DFT-r2SCAN predicts that the (10-10) facet of hexagonal ScGaO3 (P6_3cm) has a specific surface energy of 1.36 J/m². DFT-r2SCAN predicts that the (112) facet of tetragonal YRh2Sn (I4/mmm) has an electron work function of 3.70 eV. DFT-r2SCAN predicts that the (100) surface of La3SbI3 (I4132) has an electron work function of 2.84 eV. Experimentally, KPb2(CO3)2F (P63/mmc) has a band gap of 3.9 eV (UV-vis absorption edge). DFT-HSE06 predicts that hexagonal KPb2(CO3)2F (P6_3/mmc) has a computed minimum direct energy gap of 4.91 eV and a computed SOC-corrected band gap of 4.13 eV.